First-principles data

- Li4InVO6 (lithium indium vanadium oxide) (Cm): PBEsol lattice constant a 5.607 Å, lattice constant b 9.949 Å, lattice constant c 4.973 Å, density 3.466 g/cm³, mean distance to the nearest neighbour 1.812 Å, β of the conventional cell 90.39 °
- HfTi3Si8 (hafnium titanium silicide) (C2), germanium substitutional on silicon (GeSi) (next to 2 Hf, 6 Si and 4 Ti), 1 in 24: PBEsol lattice constant a 3.559 Å, lattice constant b 13.67 Å, lattice constant c 7.162 Å, mean distance from the doped site to its 12 nearest neighbours 2.795 Å, change in volume per atom 0.486 %
- In4GaAlAs6 (Cm): PBE lattice constant a 18.63 Å, lattice constant b 4.267 Å, lattice constant c 8.534 Å, density 5.055 g/cm³, mean distance to the nearest neighbour 2.591 Å, β of the conventional cell 103.2 °
- Ta4VC5 (R-3m), Nb substituting for Ta (site 2 of 2), 1 in 16: PBEsol (remark: doubtful: the cells may differ in a second way, such as a distortion that only some of them made, so their differences needn't come from the stated change) lattice constant a 3.109 Å, lattice constant c 37.76 Å, mean distance from the doped site to its 6 nearest neighbours 2.227 Å, change in volume per atom 0.079 %
- HfZrO4 (Pmmn): PBEsol lattice constant a 3.569 Å, lattice constant b 3.569 Å, lattice constant c 10.31 Å
- Hf2GeSiO8 (I-4): PBE lattice constant a 4.819 Å, lattice constant c 10.56 Å, density 7.932 g/cm³, mean distance to the nearest neighbour 1.798 Å, mean distance from Hf to its 8 nearest neighbours 2.204 Å
- Ti3AlC2 (P63/mmc), Mo substituting for Ti (3-fold site), 5.56% Mo: PBEsol lattice constant a 3.052 Å, lattice constant c 18.43 Å, mean distance from the doped site to its 3 nearest neighbours 2.060 Å, change in volume per atom -0.475 %
- Mo3CrN4 (molybdenum chromium nitride) (P-3m1), vanadium substitutional on chromium, 1 in 4: PBEsol (remark: doubtful) lattice constant a 2.810 Å, lattice constant c 10.99 Å, mean distance from the doped site to its 6 nearest neighbours 2.069 Å, change in volume per atom 0.306 %
- MgZnAl4O8 (magnesium zinc aluminum oxide) (I-4m2): PBE lattice constant a 5.779 Å, lattice constant c 8.171 Å
- SnC (P63mc): PBEsol lattice constant a 3.553 Å, lattice constant c 17.42 Å
- HfSn3O8 (hafnium tin oxide) (C222): r2SCAN lattice constant a 5.637 Å, lattice constant b 10.39 Å, lattice constant c 5.636 Å
- Sr2CuO2I2 (I4/mmm): PBE+D3(BJ) lattice constant a 4.036 Å, lattice constant c 19.54 Å, density 5.475 g/cm³, mean distance to the nearest neighbour 2.563 Å, mean spacing of the layers 9.768 Å; vs expt.: a = 4.03 Å (powder)